monoclinic titanium platinum nickel silicide (TiPtNi2Si4) (space group Pm, monoclinic), +1.5% strain applied along the [001] axis by PBEsol => atomic volume 13.4 Å³/atom
cubic perovskite PbSnO3 by SevenNet-l3i5 (machine-learned potential) => atomic volume 14.0 Å³/atom; vs experiment: PbSnO3 (Fd-3m): volume = 15.39 Å³/atom (diffraction)
monoclinic Ni-Au-Ag compound Ni2AuAg (space group C2/m, monoclinic), spin polarisation off by PBEsol => atomic volume 13.7 Å³/atom
rhombohedral ordered Sc0.5In0.5N (space group R-3m, rhombohedral) by PBEsol => atomic volume 11.8 Å³/atom